Ac₂CrAlO₆ (actinium chromium aluminum oxide) in P4/mmm / M05-2X (remark: not the ground state) / largest atomic spin magnetic moment: 2.823 μB
Ba₂VO₃H in Immm, external pressure of 6 GPa / r2SCAN+rVV10 (remark: doubtful: the result may have an error that comes from the set-up or the analysis) / largest atomic spin magnetic moment: 1.431 μB
KTlInTiCl6 in R3, +2% biaxial strain in the (11-20) plane, other dimensions held / HSE06 / largest atomic spin magnetic moment: 0.880 μB / strain energy: 1.428 meV atom⁻¹ / avg. in-plane stress (+ = tension): 0.562 GPa
MnBO₃ in R3̄c / HSE06 / largest atomic spin magnetic moment: 3.998 μB
Mn₂GeCl₆ in C2/m, up-up-down-down spin configuration / HSE06 / largest atomic spin magnetic moment: 4.502 μB
MoSbF₆ in P3 / HSE06 (remark: not the ground state) / largest atomic spin magnetic moment: 2.633 μB
Cs₄TiVF₁₀ (cesium titanium vanadium fluoride) in C2/m, using the Rb₄TiVF₁₀ cell parameters / PBEsol / largest atomic spin magnetic moment: 1.676 μB
Sr₃MnN₃ (strontium manganese nitride) in P6₃/m, +1% biaxial strain parallel to (0001) / HSE06 / largest atomic spin magnetic moment: 1.834 μB
KNaMnH₆ (potassium sodium manganese hydride) in P4/nmm / LDA / largest atomic spin magnetic moment: 2.875 μB / energy relative to the F4̄3m ordering: -13.44 meV atom⁻¹
CoSnBr₆ (cobalt tin bromide) in R3̄ / vdW-DF-cx / largest atomic spin magnetic moment: 2.325 μB
MnTiCl₆ (manganese titanium chloride) in R3̄ / MS2 / largest atomic spin magnetic moment: 4.373 μB
Cr₃GaTiSe₈ (chromium gallium titanium selenide) in R3m, ↑↑↓ spin order / MGGAC / largest atomic spin magnetic moment: 2.971 μB
CsRbCdNiF₆ in F4̄3m, ↑↓↑↓ spin stacking of (111) planes / PBEsol / largest atomic spin magnetic moment: 1.656 μB / total energy relative to the FM-initialised calculation: -12.22 meV per Ni atom
CuFeBr₂I₂ in P1, -2% biaxial strain parallel to (010) / r2SCAN+rVV10 / largest atomic spin magnetic moment: 3.706 μB / strain energy: 2.442 meV atom⁻¹ / avg. in-plane stress (+ = tension): -0.638 GPa
BaMnOsO₆ (barium manganese osmium oxide) in P312, (0001) plane strained biaxially by -4.5%, remaining dimensions unchanged / r²SCAN / largest atomic spin magnetic moment: 2.770 μB / strain energy: 62.62 meV atom⁻¹ / avg. in-plane stress (+ = tension): -16.38 GPa
murdochite-type Mg₆MnO₈, +1% [001] uniaxial strain / BEEF-vdW / largest atomic spin magnetic moment: 2.819 μB / strain energy: 0.562 meV atom⁻¹ / stress along the uniaxial loading direction (positive for tension): 1.980 GPa
Ba₃IrO₆ (barium iridium oxide) in C2/m, (010) plane strained biaxially by +2.4%, remaining dimensions unchanged / PBEsol (remark: doubtful: two programs disagree under PBEsol) / largest atomic spin magnetic moment: 1.518 μB / strain energy: 11.37 meV atom⁻¹
fergusonite GdNbO₄, +2% biaxial strain parallel to (001) / r²SCAN / largest atomic spin magnetic moment: 6.939 μB / strain energy: 4.284 meV atom⁻¹ / avg. in-plane stress (+ = tension): 2.337 GPa
KNaPuCl₆ (potassium sodium plutonium chloride) in Cm / r²SCAN / largest atomic spin magnetic moment: 4.330 μB
MnZnGa4O8 in F-43m, -2% biaxial strain in the (111) plane / PBEsol / largest atomic spin magnetic moment: 4.339 μB / strain energy: 9.578 meV atom⁻¹ / avg. in-plane stress (+ = tension): -7.145 GPa
C14H8Fe2N6O4S4 in P-1, at 4 GPa / SCAN / largest atomic spin magnetic moment: 2.656 μB
Fe in Fm3̄m, +1.5% [111] uniaxial strain, lateral dimensions fixed / LDA (remark: doubtful) / largest atomic spin magnetic moment: 0.000 μB [experiment: unstrained Fe (γ, Fm-3m): ordered moment 0.7 μB (for Fe, neutron diffraction)]
MnBi2S4 in C2/m, spins alternating (001) planes / PBEsol / largest atomic spin magnetic moment: 4.096 μB / energy relative to the FM-initialized state: -13.23 meV per Mn atom
MgMnF₆ (magnesium manganese fluoride) in P312 / MN12-SX / largest atomic spin magnetic moment: 3.014 μB
SrOsFeSe₆ (strontium osmium iron selenide) in P3̄1m / mBEEF (remark: not the ground state; doubtful: the cells may differ in a second way, such as a distortion that only some of them made, so their differences needn't come from the stated change) / largest atomic spin magnetic moment: 2.401 μB
PdFe2Te4 in C2/m, spins 90° spiral / PBEsol / largest atomic spin magnetic moment: 1.168 μB / relative energy ΔE (FM start = 0): 23.66 meV per Fe atom
KCdCrBr₆ (potassium cadmium chromium bromide) in P312, -1% biaxial strain parallel to (0001) / HSE06 / largest atomic spin magnetic moment: 3.052 μB / strain energy: 0.830 meV atom⁻¹ / avg. in-plane stress (+ = tension): -0.392 GPa
MgV2O4 in I41/amd, at 10 GPa / CAM-B3LYP / largest atomic spin magnetic moment: 1.791 μB [experiment: MgV2O4 (I41/amd) at ambient pressure: ordered moment 0.7 μB (for V, neutron diffraction)]
CsAuMnTe₂ (cesium gold manganese telluride) in Cmme, parallel spins / LDA / largest atomic spin magnetic moment: 4.406 μB
Mn2NiO2F5 in P-1 / r²SCAN / largest atomic spin magnetic moment: 3.780 μB
MnAgIn₂Te₄ (manganese silver indium telluride) in I4̄2m / HSEsol / largest atomic spin magnetic moment: 4.387 μB
CsTiSe₂ (cesium titanium selenide) in C2/c / HSE06 / largest atomic spin magnetic moment: 0.900 μB